Simulation summary

r²SCAN run on La3AgAu3 (space group Imm2) finished: atomic volume = 26.9 A^3/atom
r²SCAN run on tetragonal Ni2TiZr2 (space group P4/mbm) finished: atomic volume = 16.7 A^3/atom
r²SCAN run on cubic V3Ti3C (space group Fd-3m) finished: atomic volume = 13.7 A^3/atom
r²SCAN+U run on monoclinic MnCaB2O5 (space group P2_1/c) finished: atomic volume = 10.9 A^3/atom; vs observed: volume = 10.90 Å³/atom (diffraction)
r²SCAN+U run on monoclinic RuNiYb2O6 (space group C2/m) finished: atomic volume = 11.3 A^3/atom
r²SCAN run on hexagonal InPtPdGd (space group P6_3mc) finished: atomic volume = 20.5 A^3/atom
r²SCAN+rVV10 run on monoclinic IrBa5Br5 (space group C2/m) finished: atomic volume = 39.9 A^3/atom
r²SCAN+rVV10 run on monoclinic PaTl2Cl6 (space group P2_1/c) finished: atomic volume = 30.3 A^3/atom
r²SCAN run on cubic CdRuLa4 (space group F-43m) finished: atomic volume = 29.9 A^3/atom
r²SCAN+U+rVV10 run on triclinic Co2AgCsCl8 (space group P1) finished: atomic volume = 26.1 A^3/atom
r²SCAN run on rhombohedral ScY3K4O8 (space group R-3m) finished: atomic volume = 15.4 A^3/atom
r²SCAN run on skutterudite Os4CeSb12 finished: atomic volume = 24.1 A^3/atom
r²SCAN run on orthorhombic Al3Pt3Pd2 (space group Immm) finished: atomic volume = 14.5 A^3/atom
r²SCAN run on CsNa3Li12Ge4O16 (space group I4/m) finished: atomic volume = 11.2 A^3/atom
r²SCAN run on Hf5NbSi4 (space group P4/m) finished: atomic volume = 17.6 A^3/atom
r²SCAN run on cubic ZrK2TeO6 (space group Fm-3m) finished: atomic volume = 13.0 A^3/atom
r²SCAN+rVV10 run on orthorhombic MgTlCs2Cl5 (space group Immm) finished: atomic volume = 31.6 A^3/atom
r²SCAN+rVV10 run on triclinic C16H13NO2 (space group P-1) finished: atomic volume = 9.0 A^3/atom; vs observed: volume = 8.84 Å³/atom (150 K, diffraction)
r²SCAN run on NaYSiO4 (space group Pnma) finished: atomic volume = 13.1 A^3/atom; vs observed: NaYSiO4 (Pna21): volume = 13.04 Å³/atom (diffraction)
r²SCAN run on MnNi6Ge (space group P4/mmm) finished: atomic volume = 11.1 A^3/atom
r²SCAN run on MnPd8Te2 (space group C2/m) finished: atomic volume = 16.8 A^3/atom
r²SCAN run on tetragonal Ca2LiNS (space group P4/mmm) finished: atomic volume = 17.5 A^3/atom
r²SCAN+U run on CrTa2O5N (space group Pmn21) finished: atomic volume = 11.2 A^3/atom
r²SCAN+rVV10 run on LuBiTe3 (space group R3m) finished: atomic volume = 33.6 A^3/atom
r²SCAN+rVV10 run on orthorhombic CuLa2CsTeS3 (space group Cmcm) finished: atomic volume = 29.4 A^3/atom
r²SCAN run on cubic InZnBa2 (space group Fm-3m) finished: atomic volume = 36.7 A^3/atom
r²SCAN+rVV10 run on triclinic C30H18N4O6 (space group P1) finished: atomic volume = 10.0 A^3/atom
r²SCAN+U run on rhombohedral MnZnCa3O6 (space group R-3c) finished: atomic volume = 11.6 A^3/atom
r²SCAN run on tetragonal Sn3Pt4MgBa2 (space group P-4m2) finished: atomic volume = 24.0 A^3/atom
r²SCAN+rVV10 run on monoclinic Cu2CeK2Se4 (space group C2/m) finished: atomic volume = 24.7 A^3/atom
r²SCAN run on hexagonal Sn3PdSr3Ge2 (space group P-62m) finished: atomic volume = 26.2 A^3/atom
r²SCAN run on monoclinic Zn2Pt8W (space group C2/m) finished: atomic volume = 15.0 A^3/atom